{"compound": "K2CuAgHf2S6", "space_group": "Amm2", "method": "PBEsol", "computed smallest direct gap [eV]": 0.741}
{"compound": "C8H7PO2", "space_group": "P21", "method": "HSE06+D3(BJ)", "computed smallest direct gap [eV]": 3.592}
{"compound": "SrMg2P2", "space_group": "I4/mmm", "method": "PBEsol", "computed smallest direct gap [eV]": 1.212}
{"compound": "Cd2Mg3S3Se2", "space_group": "Imm2", "system": "+1.6% biaxial strain in the (010) plane, other dimensions held", "method": "r2SCAN", "computed smallest direct gap [eV]": 2.306}
{"compound": "double perovskite LiLa2TaO6", "system": "at 3 GPa", "method": "HSE06", "computed smallest direct gap [eV]": 5.663}
{"compound": "Rb2K2AgAuP2", "space_group": "Pm", "system": "+0.75% biaxial strain in the (010) plane", "method": "M06", "computed smallest direct gap [eV]": 2.465}
{"compound": "C5H5Br5", "space_group": "P21/c", "system": "at 2 GPa", "method": "LDA", "computed smallest direct gap [eV]": 3.301}
{"compound": "C14N2H6SeS", "space_group": "P1", "method": "HSE06+D3(BJ)", "computed smallest direct gap [eV]": 2.309}
{"compound": "Hg2Cd5S7", "space_group": "I-4m2", "method": "DD-r2SCANH+SOC", "computed smallest direct gap [eV]": 1.733}
{"compound": "ordered Rb0.8K0.2H", "space_group": "R-3m", "method": "HSE06", "computed smallest direct gap [eV]": 4.004}
{"compound": "In4GaP4As", "space_group": "R3m", "method": "r2SCAN", "computed smallest direct gap [eV]": 0.487}
{"compound": "orthorhombic barium titanium oxide", "method": "r2SCAN", "computed smallest direct gap [eV]": 3.095, "measured": "BaTiO3 (tetragonal, P4mm): smallest direct gap = 3.05 eV (single crystal, 298 K, from k^2 extrapolation, optical absorption edge)"}
{"compound": "ZrSn3S8", "space_group": "P3m1", "method": "HSE06+D3(BJ)", "computed smallest direct gap [eV]": 2.427}
{"compound": "palmierite-type Ba3Nb2O8", "space_group": "R-3m", "system": "at 4.5 GPa", "method": "r2SCAN", "computed smallest direct gap [eV]": 5.512}
{"compound": "Al3VO7", "space_group": "R3m", "system": "on the lattice of Ga3VO7", "method": "HSE06", "computed smallest direct gap [eV]": 4.885, "hole mass (harmonic mean over directions) [m_e]": 2.170}
{"compound": "Na2AgTlF6", "space_group": "R3", "system": "at 5 GPa", "method": "DD-RSH-CAM", "computed smallest direct gap [eV]": 5.673}
{"compound": "strontium zirconium oxide", "space_group": "Cmcm", "method": "MGGAC", "computed smallest direct gap [eV]": 4.310}
{"compound": "Cs3RbO2", "space_group": "P-4m2", "method": "B3PW91", "computed smallest direct gap [eV]": 3.118}
{"compound": "BaMgAg2Nb2O8", "space_group": "P-3", "method": "HSE06", "computed smallest direct gap [eV]": 4.316}
{"compound": "CsGaTe2", "space_group": "Ama2", "system": "+2.25% shear strain between [100] and [001]", "method": "MN12-SX", "computed smallest direct gap [eV]": 2.018}
{"compound": "La3CuSnSe7", "space_group": "P63", "method": "r2SCAN", "computed smallest direct gap [eV]": 1.626}
{"compound": "C3H12InN", "space_group": "R3m", "system": "at 3 GPa", "method": "DD-RSH-CAM", "computed smallest direct gap [eV]": 8.059}
{"compound": "C3H6MoN2O6", "space_group": "P21/m", "system": "at 1.5 GPa", "method": "evGW0@r2SCAN", "computed smallest direct gap [eV]": 5.986}
{"compound": "Ga5P2As3", "space_group": "I-4m2", "method": "r2SCAN", "computed smallest direct gap [eV]": 1.431, "measured": "GaAs0.6P0.4 (alloy, F-43m): band gap = 1.91 eV (300 K)"}
{"compound": "KBa2O6Br", "space_group": "R-3", "method": "r2SCAN50", "computed smallest direct gap [eV]": 7.308, "median energy of the optical transitions [eV]": 15.08}
{"compound": "diantimony trioxide", "space_group": "P21/m", "system": "at 4 GPa", "method": "r2SCAN+D3(BJ)", "computed smallest direct gap [eV]": 2.907, "measured": "Sb2O3 (Pccn) at ambient pressure: band gap = 3.32 eV (powder, UV-Vis diffuse reflectance)"}
{"compound": "CdAl2O4", "space_group": "Imma", "system": "+4.5% biaxial strain in the (001) plane, other dimensions held", "method": "r2SCAN+SOC", "computed smallest direct gap [eV]": 2.270}
{"compound": "PbNbNO2", "space_group": "P4/mmm", "system": "at 6 GPa", "method": "HSE06", "computed smallest direct gap [eV]": 0.550}
{"compound": "Hf2Pt2SSe7", "space_group": "P3m1", "method": "HSE06", "remark": "doubtful", "computed smallest direct gap [eV]": 1.119}
{"compound": "Ca5Bi2O2", "space_group": "P4/mmm", "method": "GW (G0W0 from HSE06)", "computed smallest direct gap [eV]": 1.966, "median energy of the optical transitions [eV]": 5.207}
{"compound": "BaCu3InS4", "space_group": "Ama2", "method": "vdW-DF2", "computed smallest direct gap [eV]": 0.865, "measured": "band gap = 2.02 eV (UV-vis diffuse reflectance)"}
{"compound": "ZrO2", "space_group": "P42/nmc", "method": "DSH", "computed smallest direct gap [eV]": 6.655, "measured": "ZrO2 (tetragonal, P42/nmc): smallest direct gap = 5.87 eV (film, nanostructure, 5 nm layers in Al2O3 nanolaminate, Al2O3 absorption subtracted, optical transmission and reflection)"}